* WP2 (I4/mmm): DFT-LDA density of states within about 0.2 eV of the Fermi level 0.538 states/eV per atom, mean Fermi velocity 6.943 10⁵ m/s
* CaMn₂SbBi (No. 156), uniaxial [11-20] strain of -0.8%: DFT-LDA largest spin moment on one atom 3.246 μB
* Zn₂Li₂PAs (No. 160): LAK calculated smallest direct gap 1.992 eV
* ThCr2Si2-type Ru₂BaAs₂, under biaxial strain of -0.75% in the (001) plane: PET-MAD-S 1.6 (machine-learned potential) volume 21.3 Å³/atom
* K₂SeBr₆ (No. 225), under biaxial strain of -0.5% in the (001) plane: DFT (PBE) calculated smallest direct gap 1.927 eV
* YAlO3 (I4/mcm): TPSS electron effective mass 0.61 m_e
* AlCNi₃ (No. 221), under biaxial strain of -0.75% in the (001) plane: DFT-LDA calculated band gap 0.00 eV
* SnCdSe₂ (No. 187), at a pressure of 3 GPa: r2SCAN+rVV10 volume 30.0 Å³/atom
* BiIn (No. 129), uniaxial [001] strain of -1.2%: DFT (PBE) (remark: doubtful) density of states within about 0.2 eV of the Fermi level 0.305 states/eV per atom
* TaScH₂ (No. 47), under biaxial strain of +0.75% in the (001) plane: DFT (PBEsol) lattice constant a 3.043 Å, lattice constant b 3.047 Å, lattice constant c 4.857 Å, density 8.405 g/cm³, mean distance to the nearest neighbour 1.926 Å, shortest distance from Ta to its first shell of neighbours 1.904 Å
* Al8BC5 (R-3m), -0.8% uniaxial strain along [0001]: DFT (PBEsol) volume 11.8 Å³/atom
* Fe₂BiTiO₆ (No. 146), uniaxial ε_[11-20] = -2.25%, ε⊥ = 0: PET-OMat-S (machine-learned potential) energy relative to the unstrained cell 4.710 meV/atom, uniaxial stress, positive in tension -5.632 GPa
* RuHfSr₂O₆ (No. 123): DFT (PBE) volume 13.3 Å³/atom
* GaSe, sheet, +1% uniaxial strain along a shortest lattice vector: PBE+D3 electron affinity 3.83 eV
* TaTi₂C₂Si (No. 186): PW91 (remark: doubtful: it includes the strain energy of another functional's geometry) formation energy -0.84 eV/atom
* RuMnAs (No. 189), under biaxial strain of -1% in the (0001) plane: DFT (PBE) magnetic moment 1.31 μB/atom [experiment: unstrained RuMnAs (P-62m): saturation moment per atom 1.32 μB (powder, saturation magnetization)]